* monoclinic Ga7SbAs8 (Pm, #6), with the lattice vectors of Ga7AlAs8: DFT (PBEsol) N(E) within ~0.4 eV of E_F 0.198 states/eV per atom
* tetragonal Zn2SSe (P-4m2, #115), biaxially strained by +1.5% in the (100) plane: DFT (PBEsol) lowest zone-center optical phonon frequency (negative if imaginary) 72.80 cm^-1, mean high-frequency relative permittivity 6.769
* cubic In4CN3 (Pm-3m, #221): DFT (PBEsol) calculated E_g 0.00 eV
* tetragonal Ga2BC2 (I4/mmm, #139): DFT (PBE) N(E) within ~0.2 eV of E_F 0.151 states/eV per atom
* HfNb4C2N3 (R3m): PET-MAD-S 1.6 (machine-learned potential) lowest zone-center optical phonon frequency (negative if imaginary) 83.56 cm^-1
* orthorhombic TiZr2O6 (Immm, #71): DFT (PBE) heat of formation -3.12 eV atom⁻¹
* Ni2In3 (P-3m1), at 9 GPa: DFT (PBEsol) cell volume per atom 16.2 Å³/atom [experimental value: Ni2In3 (P-3m1) at ambient pressure: volume = 17.65 Å³/atom (diffraction)]
* orthorhombic ZrTiSi2 (Pmn2_1, #31), under 7.5 GPa: DFT (PBE) cell volume per atom 15.6 Å³/atom
* monoclinic YTaO4 (P2/c, #13): r2SCAN+rVV10 heat of formation -3.63 eV atom⁻¹ [experimental value: formation enthalpy = -2067 kJ/mol, or -3.571 eV/atom (M' monoclinic, powder, 298 K, oxide melt solution calorimetry with literature oxide enthalpies)]
* tetragonal Li2PbNb2O7 (I4/mmm, #139): MACE-MPA-0 (machine-learned potential) cell volume per atom 12.5 Å³/atom
* trigonal SnSi4C5 (P3m1, #156), +1.12% [1-100]/[11-20] shear strain: PET-OMAD-S (machine-learned potential) strain energy 0.676 meV per atom, shear component of the stress tensor 1.689 GPa
* trigonal TiPtSSe3 (P3m1, #156): DFT (PBE) (remark: doubtful: it includes the strain energy of another functional's geometry) heat of formation -0.76 eV atom⁻¹
* hexagonal K2CuNbO4 (P-6m2, #187): DFT (PBEsol) theoretical density 4.039 g/cc, average distance from each atom to its closest neighbor 2.082 Å, lattice parameter a 3.499 Å, c-axis lattice parameter 11.58 Å, mean distance between the potassium site and the 3 closest atoms 2.497 Å
* trigonal PbZnSe2 (P3m1, #156): DFT (PBE) theoretical density 5.793 g/cc, average distance from each atom to its closest neighbor 2.610 Å, lattice parameter a 4.135 Å, c-axis lattice parameter 8.332 Å, mean distance between the zinc site and the 4 closest atoms 2.517 Å
* WMo3S3Te5 (Pm), -1.6% biaxial strain in the (001) plane: DFT (r2SCAN) (remark: doubtful) electron band mass 0.55 m_0
* TiSSe, two-dimensional crystal, with the lattice vectors of ZrSSe: DFT (PBEsol) lowest zone-center optical phonon frequency (negative if imaginary) 58.50 cm^-1
* cubic CsKTeCl6 (F-43m, #216), +2% uniaxial strain parallel to [110]: DFT (PBE) (remark: doubtful) electron band mass 0.69 m_0
* cubic Cd2SnO4: MACE-MPA-0 (machine-learned potential) B_0 113 GPa
* tetragonal Mg2CuZnS4 (P4mm, #99): PET-OMAD-S (machine-learned potential) C44 44.68 GPa, Poisson's ratio (Hill) 0.273, isotropic aggregate V_P 6.219 km s⁻¹, transverse elastic wave velocity in the polycrystal 3.476 km s⁻¹, elastic Debye temperature θ_D 455.8 K
* orthorhombic Co2Ge (Pnma, #62), -0.75% uniaxial strain parallel to [100]: DFT (PBE) net spin moment 0.40 Bohr magnetons per atom
* orthorhombic TiMoSi4 (F222, #22): DFT (PBEsol) heat of formation -0.61 eV atom⁻¹
* zinc-blende AlAs, (110) plane strained biaxially by +1.6%, remaining dimensions unchanged: GLLB-SC hole effective mass (harmonic mean over directions) 0.276 m_0
* tetragonal YTiO2S (P4/mmm, #123): MACE-MPA-0 (machine-learned potential) (remark: without LO-TO splitting) highest phonon wavenumber at q = 0 (without LO–TO splitting) 439 cm^-1
* rhombohedral In5Ga2P4As3 (R3m, #160), biaxially strained by +1% in the (11-20) plane: GFN1-xTB (tight binding) cell volume per atom 25.8 Å³/atom